Calculated properties

Compound & Symmetry & Method & Remark & Longitudinal speed of sound in a polycrystal [km/s] & Transverse speed of sound in a polycrystal [km/s] & Elastic Debye temperature [K] & experiment \\
\hline
rocksalt AlAs & - & GFN1-xTB (tight binding) & - & 5.179 & 2.615 & 342.4 & AlAs (F-43m): longitudinal speed of sound 5.7 km/s (approximate, derived from GaAs/AlAs superlattice line frequencies with elastic model, along growth axis, Raman folded acoustic phonons); AlAs (cubic, F-43m): Debye temperature 417 K (300 K) \\
TiBaLiH$_{6}$ & F$\bar{4}$3m, no. 216 & PET-OMat-S (machine-learned potential) & - & 4.473 & 2.495 & 343.4 & - \\
NbLaBa$_{2}$O$_{6}$ & Fm$\bar{3}$m, no. 225 & MACE-MPA-0 (machine-learned potential) & - & 5.352 & 2.445 & 319.7 & - \\
Heusler AlFe$_{2}$V & - & MACE-MPA-0 (machine-learned potential) & - & 7.647 & 4.387 & 638.5 & - \\
V$_{2}$La$_{2}$O$_{7}$ & Fd$\bar{3}$m, no. 227 & PET-OMat-S (machine-learned potential) & - & 6.693 & 3.405 & 483.9 & - \\
Sn$_{2}$SrCaO$_{6}$ & Fm$\bar{3}$m, no. 225 & rigid-ion Morse (force field) & - & 6.973 & 4.019 & 562.0 & - \\
wurtzite AlN & P6$_{3}$mc, no. 186 & r²SCAN & - & 10.92 & 6.375 & 962.9 & longitudinal speed of sound 10.4 km/s, transverse speed of sound 6.27 km/s (ceramic, density 3.23 g/cm3), Debye temperature 950 K \\
half-Heusler PtHfGe & F$\bar{4}$3m, no. 216 & PET-OMat-S (machine-learned potential) & - & 4.233 & 2.134 & 264.1 & - \\
B2 NiTi & Pm$\bar{3}$m, no. 221 & PET-OMat-S (machine-learned potential) & - & 5.502 & 2.233 & 315.6 & NiTi (P21/m): Debye temperature 356.5 K (polycrystal, calorimetric, relaxation calorimetry) \\
B2 ScAg & Pm$\bar{3}$m, no. 221 & PET-OMat-S (machine-learned potential) & - & 4.150 & 1.918 & 235.8 & - \\
zincblende ZnO & - & MACE-MPA-0+D3(BJ) (machine-learned potential) & - & 5.865 & 2.674 & 390.2 & ZnO (P63mc): longitudinal speed of sound 6.33 km/s, transverse speed of sound 2.73 km/s (303 K), Debye temperature 419 K (298 K, from elastic constants, sound velocities) \\
zincblende SiGe & - & LDA & - & 6.454 & 3.922 & 470.7 & - \\
zincblende HgTe & - & PBE & - & 2.642 & 1.305 & 130.8 & longitudinal speed of sound 2.76 km/s (298 K), Debye temperature 147.5 K \\
NaSbO$_{3}$ & Pm$\bar{3}$m, no. 221 & MACE-MPA-0 (machine-learned potential) & - & 7.405 & 4.405 & 626.2 & - \\
cubic perovskite CuCsCl$_{3}$ & - & PBE & doubtful & 3.751 & 2.108 & 239.7 & CuCsCl3 (hexagonal perovskite, high-temperature phase, P63/mmc): transverse speed of sound 0.44 km/s (434 K, soft c44 mode, long-wavelength limit, just above Jahn-Teller transition, approximate, inelastic neutron scattering) \\
rocksalt InN & - & PET-OMAD-S (machine-learned potential) & - & 5.988 & 3.424 & 487.1 & InN (P63mc): Debye temperature 660 K (298 K) \\